AM05 run on Pt3S2Te2Se2, 2D sheet (remark: doubtful: it includes the strain energy of another functional's geometry) finished: E_form = -0.26 eV atom⁻¹
DFT-r2SCAN run on MnTl2SiSe4 (I-42m) (remark: not the ground state) finished: E_form = -0.66 eV atom⁻¹
vdW-DF-C09 run on Sc2BiSbS4 (C2) finished: E_form = -1.43 eV atom⁻¹
PET-OMat-S (machine-learned potential) run on La4MgCaSe3S3 (P2/m) finished: E_form = -1.89 eV atom⁻¹
PET-MAD-S 1.6 (machine-learned potential) run on GeP (R3m) (remark: doubtful: it includes the strain energy of another functional's geometry) finished: E_form = -0.01 eV atom⁻¹; vs experiment: GeP (C2/m): formation enthalpy -21 kJ/mol (298.15 K)
DFT-PBEsol run on Ga2V3TaC2 (P3m1) finished: E_form = -0.58 eV atom⁻¹
PBEsol+D3 run on SrSiO3 (R-3m) (remark: doubtful: it includes the strain energy of another functional's geometry) finished: E_form = -3.19 eV atom⁻¹; vs experiment: SrSiO3 (C2/c): formation enthalpy -1633 kJ/mol (298 K, Kubaschewski's thermochemical tables)
DFT-r2SCAN run on W3Nb3Ta4 (Amm2) finished: E_form = -0.04 eV atom⁻¹
LAK run on Ni4WMoSi6 (Pm) (remark: doubtful: it includes the strain energy of another functional's geometry) finished: E_form = -0.28 eV atom⁻¹
PBEsol+D3 run on HgMg3Se4 (P-43m) finished: E_form = -0.95 eV atom⁻¹
DFT (LDA) run on Ni7Ca3Si2 (R-3m) (remark: doubtful: it includes the strain energy of another functional's geometry) finished: E_form = -0.41 eV atom⁻¹
DFT-PBEsol run on PtCs3O4 (I4/mmm) finished: E_form = -1.07 eV atom⁻¹
r2SCAN+rVV10 run on AlB2-type Zn2Sc finished: E_form = -0.42 eV atom⁻¹
WC run on HgBa2AsP (Cmc21) (remark: doubtful: it includes the strain energy of another functional's geometry) finished: E_form = -0.90 eV atom⁻¹
DFT-r2SCAN run on MnAu2Sn6 (Immm) finished: E_form = -0.03 eV atom⁻¹
DFT-PBEsol run on FeCo3Pt4Ni6 (Pm) finished: E_form = 0.03 eV atom⁻¹
MACE-MPA-0 (machine-learned potential) run on MoV2Nb8 (C2/m) finished: E_form = 0.00 eV atom⁻¹
DFT-r2SCAN run on FeTi2 (I4/mmm) finished: E_form = -0.10 eV atom⁻¹
PET-MAD-S 1.6 (machine-learned potential) run on Pd3Mo (R-3m) finished: E_form = 0.00 eV atom⁻¹
MACE-MPA-0 (machine-learned potential) run on Ga2Nb2Ti (P4/mbm) finished: E_form = -0.35 eV atom⁻¹
LAK run on GaFe6Ge (Fm-3m) (remark: doubtful: it includes the strain energy of another functional's geometry) finished: E_form = 0.00 eV atom⁻¹
AM05 run on KCs3H4S2Se2 (P1) (remark: doubtful: it includes the strain energy of another functional's geometry) finished: E_form = -0.86 eV atom⁻¹
vdW-DF3-opt1 run on CuPd2V (P4/mmm) finished: E_form = -0.20 eV atom⁻¹
DFT-HSE06 run on Rh7Ir2 (P-31m) (remark: doubtful: it includes the strain energy of another functional's geometry) finished: E_form = -0.01 eV atom⁻¹
revTPSS run on Ba2Ta2O7 (C2/m) (remark: doubtful: it includes the strain energy of another functional's geometry) finished: E_form = -2.88 eV atom⁻¹
SG4 run on AlInAsSb (Pmn21) (remark: doubtful: it includes the strain energy of another functional's geometry) finished: E_form = -0.11 eV atom⁻¹
optB88-vdW run on MoGeSi (P4/nmm) (remark: doubtful: it includes the strain energy of another functional's geometry) finished: E_form = -0.17 eV atom⁻¹
DFT (LDA) run on CdSrH4F8 (F222) (remark: doubtful: it includes the strain energy of another functional's geometry) finished: E_form = -2.47 eV atom⁻¹
SevenNet-0 (machine-learned potential) run on NbGaO4 (Pnc2) finished: E_form = -2.25 eV atom⁻¹
r2SCAN+D3(BJ) run on TiTe (P4/nmm) finished: E_form = -0.79 eV atom⁻¹
DFT-HSE06 run on NiSrBaF6 (P3m1) finished: E_form = -3.47 eV atom⁻¹
WC run on TiAgYS4 (Imma) (remark: doubtful: it includes the strain energy of another functional's geometry) finished: E_form = -1.34 eV atom⁻¹